Calculated properties

Within BLYP+D4, cubic LaAlO$_3$ (under biaxial strain of +1.5% in the (001) plane) is found to have a V/N of 11.2 Å3/atom. In experiments on unstrained LaAlO3 (Pm-3m), the volume is 11.08 Å³/atom (diffraction). Within r²SCAN, LaCu$_3$Pt$_2$ (space group P6/mmm, No. 191) (ε_[1-100] = +1.6%, uniaxial) is found to have a V/N of 16.9 Å3/atom. Pb2SeTe (space group R-3m) (at 2 GPa) was studied in AM05, where its V/N equals 30.5 Å3/atom. Within PBEsol, Cu3Cl2Br (space group I4/mmm) is found to have a V/N of 16.5 Å3/atom. hexagonal CsMgCl3 (space group P63/mmc) (+1% biaxial strain in the (0001) plane) was studied in PBE, where its V/N equals 30.6 Å3/atom. GeScSbTe$_4$ (space group R3m, No. 160) (under biaxial strain of -1.6% in the (0001) plane) was studied in rev-vdW-DF2, where its V/N equals 29.5 Å3/atom. ordered W$_{0.5}$Mo$_{0.5}$N (space group P3m1, No. 156) (ε_[0001] = +1.5%, uniaxial) was studied in r²SCAN, where its V/N equals 11.7 Å3/atom. Within PBEsol, ordered Ge$_{0.5}$Si$_{4.5}$C (space group Cm, No. 8) is found to have a V/N of 16.4 Å3/atom. Within PET-OMAD-S (machine-learned potential), Cu$_2$BiSb (space group P-6m2, No. 187) (under biaxial strain of -3% in the (0001) plane) is found to have a V/N of 19.2 Å3/atom. Within MACE-MPA-0 (machine-learned potential), ordered Hf$_{0.5}$Zr$_{0.5}$MoC$_2$ (space group C2/m, No. 12) (under biaxial strain of -0.8% in the (001) plane) is found to have a V/N of 11.3 Å3/atom. Within PBE, Au2AgInSn4 (space group Pmn21) (at 0.5 GPa) is found to have a V/N of 25.4 Å3/atom. Within PBE, Zr$_3$TaC$_4$ (space group R-3m, No. 166) is found to have a V/N of 12.5 Å3/atom. Rb2Sn2H5Br (space group P4/mmm) (at 1 GPa) was studied in r²SCAN, where its V/N equals 20.7 Å3/atom. Within PBEsol, InBiGaAlSb$_4$ (space group Aem2, No. 39) is found to have a V/N of 33.6 Å3/atom. SiO2 (space group P6222) (at 2.5 GPa) was studied in PET-MAD-S 1.6 (machine-learned potential), where its V/N equals 13.4 Å3/atom. Measurements on SiO2 (P6222) at ambient pressure find a volume of 13.23 Å³/atom (diffraction). Within PBE, Cu$_5$Zn$_8$ (space group I-43m, No. 217) (under biaxial strain of -1% in the (001) plane) is found to have a V/N of 13.3 Å3/atom. Experimentally, unstrained Cu5Zn8 (I-43m) has a volume of 13.46 Å³/atom (diffraction).